Computed values

| Formula | Space group | Case | Functional | Remark | Result | observed |
|---|---|---|---|---|---|---|
| Sn3TiHfS5Se5 | P3m1 | biaxially strained by -2.25% in the (0001) plane, cell otherwise fixed | PBE0 | - | theoretical min. direct gap 1.265 eV | - |
| lutetium tantalate | P-421m | - | r2SCAN | - | cell volume per atom 13 Å³ per atom | LuTaO4 (P2/c): volume = 11.92 Å³/atom (diffraction) |
| B20 CoSi | P213 | +3% shear strain between [001] and [110] | PBE | - | strain energy 3.671 meV per atom; shearing stress (τ) 3.617 GPa | - |
| ordered PdGe0.5Si0.5 | P21 | - | PET-OMat-S (machine-learned potential) | - | cell volume per atom 16 Å³ per atom | - |
| vanadium carbide | P-6m2 | - | WC | without LO-TO splitting | highest phonon wavenumber at q = 0 (without LO–TO splitting) 529 cm^-1 | - |
| titanium dioxide | P42/nmc | fixed HfO2 cell | optB88-vdW | - | electron effective mass 0.73 m₀ | unstrained TiO2 (anatase, I41/amd): electron mass = 1 m_e (single crystal) |
| ZnScInO4 | R3m | (11-20) plane strained biaxially by -0.8% | PBEsol | - | lattice constant a 3.387 Å; c-axis length 26.22 Å; ρ_calc 5.485 g/cc; avg. NN distance rNN 2.021 Å; minimum distance from O to its nearest neighbors 1.962 Å; longest O–X distance (X = first-shell neighbor) 2.238 Å | - |
| rutile magnesium fluoride | - | -4.5% [100] uniaxial strain | PBEsol | - | static k value 5 | unstrained MgF2 (P42/mnm): static permittivity = 5.289 (powder, 300 K, capacitance at 1 kHz) |